Crystal, Symmetry, System, Method, Remark, Result, experiment
CdZnS2, P3m1, -, PET-OMat-S (machine-learned potential), -, bulk modulus 59 GPa, -
FeMg3S8, R-3, -1.5% biaxial strain in the (11-20) plane, PET-OMat-S (machine-learned potential), -, "energy relative to the unstrained cell 3.750 meV/atom; mean in-plane stress, positive in tension -2.352 GPa", -
Ga4AlSb5, I-4, -, LAK, -, hole mass (harmonic mean over directions) 0.115 m_e, -
AgCuIn, P3m1, -, SevenNet-l3i5 (machine-learned potential), -, elastic constant C11 89.56 GPa; elastic constant C12 106.4 GPa; elastic constant C13 78.89 GPa; elastic constant C33 95.57 GPa; elastic constant C44 -33.15 GPa, -
CaCeCuO4, Aem2, -1% biaxial strain in the (001) plane, DFT (LDA), -, calculated band gap 0.0 eV, -
tetrataenite (NiFe), -, at 5 GPa, DFT (PBE), -, magnetic moment 1.6 μB per atom, "Fe0.5Ni0.5 (alloy, Fm-3m) at ambient pressure: saturation moment per atom 1.56 μB (single crystal, 300 K, disordered, volume magnetization)"
AlSb, F-43m, -, DFT (LDA), -, volume 29 Å³ per atom, volume 28.86 Å³/atom (diffraction)
WSeTe, P-6m2, -0.75% biaxial strain in the (0001) plane, PBE+D3(BJ), doubtful, hole mass (harmonic mean over directions) 0.589 m_e, -
La3YO6, R-3, -2% biaxial strain in the (0001) plane, DFT (PBE), -, strain normal to the (0001) plane 2.456 %, -
NbS2, P-3m1, -, DFT (r2SCAN), -, density of states within about 0.2 eV of the Fermi level 0.532 states/eV per atom; mean Fermi velocity 4.907 10⁵ m/s, -
LiBiTi2O6, R3, -, DFT (r2SCAN), doubtful, shortest distance from Bi to its first shell of neighbours 2.319 Å, -
InGa3S4, P3m1, -, PBE+D4, -, hole mass (harmonic mean over directions) 0.360 m_e, -
InGaSeTe, R3m, +1% biaxial strain in the (0001) plane, PBE+D3(BJ), -, lattice constant a 4.089 Å; lattice constant c 24.65 Å; density 5.459 g/cm³; mean distance to the nearest neighbour 2.648 Å; shortest distance from Te to its first shell of neighbours 2.807 Å; longest distance from Te to its first shell of neighbours 2.807 Å, -
B2NP, P3m1, at 2 GPa, PBE+D3(BJ), -, volume 9 Å³ per atom, -
Sc3YAl2N6, C2/m, -, DFT (r2SCAN), doubtful, mean electronic relative permittivity 8.218, -
δ-AuSn, P63/mmc, -1.5% biaxial strain in the (11-20) plane, DFT (PBEsol), -, "density of states within about 0.2 eV of the Fermi level 0.328 states/eV per atom; mean Fermi velocity 11.34 10⁵ m/s; energy relative to the unstrained cell 4.197 meV/atom; mean in-plane stress, positive in tension -2.057 GPa", -
Hg5Zn3SSe7, R3m, -, PET-OMat-S (machine-learned potential), -, formation energy -0.4 eV per atom, -
BaPbSn2O6, P4/mmm, -, DFT (r2SCAN), -, density 8.118 g/cm³; mean distance to the nearest neighbour 2.218 Å; lattice constant a 4.109 Å, -
TiTaSi2, Pmm2, -, PET-OMat-S (machine-learned potential), -, lowest optical phonon at the zone centre (negative if imaginary) 98.79 cm⁻¹, -
Mo2S3Se, P3m1, +3% uniaxial strain along [1-100], MACE-MPA-0+D3(BJ) (machine-learned potential), -, "energy relative to the unstrained cell 12.45 meV/atom; uniaxial stress, positive in tension 7.063 GPa", -
GeSi3O8, C2, +0.8% biaxial strain in the (001) plane, DFT (LDA), -, volume 14 Å³ per atom, -
ZrHf2SSe5, P3m1, "+1% uniaxial strain along [0001], other dimensions held", r2SCAN+rVV10, -, mean distance to the nearest neighbour 2.649 Å; shortest distance from Se to its first shell of neighbours 2.668 Å; longest distance from Se to its first shell of neighbours 2.683 Å, -
In3Sb3SeTe8, Cm, -, PET-OMat-S+D3(BJ) (machine-learned potential), -, bulk modulus 37 GPa, -
HfNb2N3, I4/mmm, +1% uniaxial strain along [001], DFT (PBEsol), -, "density of states within about 0.2 eV of the Fermi level 0.364 states/eV per atom; energy relative to the unstrained cell 1.682 meV/atom; uniaxial stress, positive in tension 5.192 GPa", -